## ordered Sn₀.₅Ge₀.₅O₂ [P4̄2₁m]
DFT (r2SCAN) results
computed Eg: 1.85 eV

## SrAgTeF [P4/nmm]
DFT (r2SCAN) results
bulk elastic modulus: 52 GPa

## vacancy-ordered double perovskite Cs₂TeCl₆
r²SCAN+rVV10 results
net magnetic moment μ: 0.00 μB/atom

## BaSi(PO₄)₂(201) surface [C2/m]
DFT (r2SCAN) results
E_surf: 0.82 J m-2

## CuMg2GaS4 [I-42m]
r²SCAN+rVV10 results
shear elastic modulus: 26 GPa
Young's modulus (Y): 70 GPa

## Ti₈C₄O₃ [C2/m]
DFT (r2SCAN) results
atomic volume: 10.5 Å³/atom

## TlFeF6 [R-3]
r²SCAN+U results
net magnetic moment μ: 0.00 μB/atom

## LuFe₄B [P6/mmm]
DFT (r2SCAN) results
bulk elastic modulus: 162 GPa

## orthorhombic BaSi₂
DFT (r2SCAN) results
atomic volume: 29.5 Å³/atom
experiment: volume 29.03 Å³/atom (diffraction)

## Li₂BiSe₃ [P1̄]
DFT (r2SCAN) results
shear elastic modulus: 9 GPa
Young's modulus (Y): 23 GPa

## AuInSe₂ [R3̄m]
DFT (r2SCAN) results
net magnetic moment μ: 0.00 μB/atom

## shirokshinite (K₀.₅Na₀.₅MgSi₂O₅F)
hybrid DFT (HSE06) results
computed Eg: 7.27 eV

## Nd₂Al₃Si [P6/mmm]
DFT (r2SCAN) results
bulk elastic modulus: 77 GPa

## ZnBe₃O₄ [I4̄2m]
DFT (r2SCAN) results
shear elastic modulus: 115 GPa
Young's modulus (Y): 289 GPa

## SbSeBr [Pnma]
r²SCAN+rVV10 results
net magnetic moment μ: 0.00 μB/atom

## mazorite (Ba₃(PO₄)₂)
r²SCAN+rVV10 results
net magnetic moment μ: 0.00 μB/atom